Pd₇Mn₃O₂₀ (space group No. 10)
functional: r²SCAN+U
remark: the magnetic order is undecided
largest site-resolved magnetic moment: 2.75 Bohr magnetons
magnetization: 0.31 T
energy of the lowest non-ferromagnetic order relative to the ferromagnetic state: 0.0 meV per magnetic atom

Ni₅Bi₂O₁₂ (space group No. 12)
functional: r²SCAN+rVV10
magnetization M: 0.00 μB per atom

ZrInMnF₉ (space group No. 156)
functional: r2SCAN meta-GGA
magnetization M: 0.00 μB per atom

Cs₆OI₂ (space group No. 225)
functional: r2SCAN meta-GGA
volumetric mass density: 3.46 g cm⁻³
energy above the lowest-energy combination of other phases: 131 meV atom⁻¹
E_coh: 2.12 eV per atom

KTl3Br4 (space group Pm-3m)
functional: r²SCAN+rVV10
magnetization M: 0.00 μB per atom

Al₂Co₃Si (space group No. 164)
functional: DFT (PBE)
volumetric mass density: 6.35 g cm⁻³
energy above the lowest-energy combination of other phases: 21 meV atom⁻¹
E_coh: 4.99 eV per atom
N(EF): 0.38 per eV per atom

LaFeCoB2 (space group I-4m2)
functional: r2SCAN meta-GGA
bulk modulus B0: 141 GPa

CoYB₄ (space group No. 74)
functional: r2SCAN meta-GGA
magnetization M: 0.13 μB per atom

TiLi₂O₃ (space group No. 129)
functional: HSE06 hybrid DFT
computed energy band gap: 3.84 eV

Zr4Ti3Cu6 (space group R-3m)
functional: r2SCAN meta-GGA
enthalpy of formation: -0.12 eV per atom

AgSe2O5 (space group C2/c)
functional: the learned potential PET-MAD, at its own relaxed structure and not DFT's
MLIP-relaxed volume: 17.30 Å3/atom
MLIP formation energy (MLIP-relaxed structures): -0.572 eV per atom
ML-potential decomposition energy (negative if stable, all structures relaxed with the same potential): 58 meV atom⁻¹

MnSnO4 (space group P-421m)
functional: derived from a Pourbaix diagram (r²SCAN+U, with tabulated energies of ions and oxides)
largest thermodynamic driving force for aqueous decomposition at pH 0 over the 1.23 to 1.8 V potential window, normalized per Mn atom: 0.98 eV

ZnBeF4 (space group I41/a)
functional: r²SCAN+rVV10
enthalpy of formation: -3.01 eV per atom

InCu₄Mg (space group No. 216)
functional: r2SCAN meta-GGA
volume per atom: 14.2 Å3/atom

LiOsB (space group Fdd2)
functional: r2SCAN meta-GGA
G: 65 GPa
Young's modulus of elasticity: 171 GPa

FeCo₂Ba₃O₈ (space group No. 156)
functional: r²SCAN+U
remark: the magnetic order is undecided
largest site-resolved magnetic moment: 3.31 Bohr magnetons
magnetization: 0.11 T
magnitude of the spin polarization at the Fermi level: 100 %
energy of the lowest non-ferromagnetic order relative to the ferromagnetic state: -81 meV per magnetic atom

CrFeMn₂O₆ (space group No. 146)
functional: r2SCAN meta-GGA
enthalpy of formation: -2.03 eV per atom

VTiO₄ (space group No. 44)
functional: r²SCAN+rVV10
largest site-resolved magnetic moment: 0.81 Bohr magnetons
magnetization: 0.18 T
magnitude of the spin polarization at the Fermi level: 100 %
energy of the lowest non-ferromagnetic order relative to the ferromagnetic state: 5 meV per magnetic atom

ScNiAl (space group P4122)
functional: r2SCAN meta-GGA
magnetization M: 0.00 μB per atom

Ta6Ni7Ga6 (space group P-4m2)
functional: DFT (PBE)
volumetric mass density: 10.91 g cm⁻³
energy above the lowest-energy combination of other phases: 25 meV atom⁻¹
E_coh: 5.47 eV per atom
N(EF): 0.22 per eV per atom

Ta₃C₂ (space group No. 166)
functional: r²SCAN+rVV10
enthalpy of formation: -0.73 eV per atom

alpha-SnO (space group P4/nmm)
functional: HSE06 hybrid DFT
computed energy band gap: 0.56 eV
expt.: band gap 0.7 eV (indirect, approximate)

ZrNa₂Br₆ (space group No. 162)
functional: HSE06 hybrid DFT
computed minimum vertical gap between the valence and conduction bands: 3.85 eV

ordered RaW₀.₅Mo₀.₅O₃ (space group No. 139)
functional: r²SCAN+U
magnetization M: 0.00 μB per atom